Calculated properties

According to N12, BaCo<sub>2</sub>Ga<sub>5</sub>(010) in Immm, no. 71 (13.7 Å thick film) (remark: doubtful: it includes the strain energy of another functional's geometry) has a surface energy of 1.1 J/m2.

At the r2SCAN meta-GGA level, a (010)-oriented slab of Ca<sub>3</sub>N<sub>6</sub>YZr<sub>2</sub> (t<sub>film</sub> ≈ 10 Å, surface ∥ parent {11-20}_hex) shows a work function of 3.9 eV.

At the HSE06 hybrid DFT level, Al<sub>4</sub>Ir<sub>2</sub>Mn(0001) in R-3m, no. 166 (13.4 Å thick film) shows a density of states within about 0.2 eV of the Fermi level of 0.307 states/eV per atom, a spin polarisation near the Fermi level of -44.95 % and a largest spin moment on one atom of 3.930 μB.

According to DFT-LDA, a neutral scandium vacancy (6-fold site) in CuS<sub>8</sub>Sc<sub>5</sub> in F-43m, no. 216 (supercell size: 28 atoms) (remark: doubtful) has a net spin moment of the cell of 0.003 μB and a largest spin moment on one atom of 0.001 μB.

According to DFT (PBEsol), vanadium on the titanium site (site 3 of 3) in CCr<sub>2</sub>N<sub>4</sub>Ti<sub>3</sub> in R3m, no. 160 (1/12 substitution) has a density of states within about 0.4 eV of the Fermi level of 0.536 states/eV per atom, a spin polarisation near the Fermi level of 24.18 %, a net spin moment of the cell of 15.04 μB and a largest spin moment on one atom of 2.056 μB.

According to DFT-LDA, La2YIn3Te6 in C2/m (remark: doubtful: it includes the strain energy of another functional's geometry) has an energy of formation of -1.0 eV/atom.

At the r2SCAN meta-GGA level, CuRh<sub>5</sub>(101) in P4/mmm, no. 123 (10.4 Å thick film) shows a surface energy of 2.4 J/m2.

According to HSE06 hybrid DFT, a neutral W-on-Te antisite in a sheet of WSTe (48-atom cell) (remark: doubtful) has an electron affinity of 4.7 eV.

According to DFT (PBEsol), a neutral rhodium vacancy in Rh<sub>2</sub>YZn<sub>3</sub> in P6/mmm, no. 191 (supercell size: 36 atoms) has a density of states within about 0.4 eV of the Fermi level of 0.601 states/eV per atom.

At the DFT (PBEsol) level, cesium on the potassium site in rhombohedral KNbO<sub>3</sub> in R3m, no. 160 (1/9 substitution) shows a lattice constant a of 5.683 Å, a lattice constant c of 6.983 Å, a mean distance from the doped site to its 12 nearest neighbours of 2.898 Å and a change in volume per atom of 1.391 %.

At the optPBE-vdW level, AsCu<sub>3</sub>S<sub>4</sub> in P-43m, no. 215 shows a volume of 19 Å³/atom. As measured, AsCu3S4 (Pmn21) has a volume of 18.37 Å³/atom (diffraction).

At the BEEF-vdW level, the (101) surface of Au3AgCu2 in P4/mmm (10.9 Å film) (remark: doubtful: it includes the strain energy of another functional's geometry) shows a surface energy of 1.0 J/m2.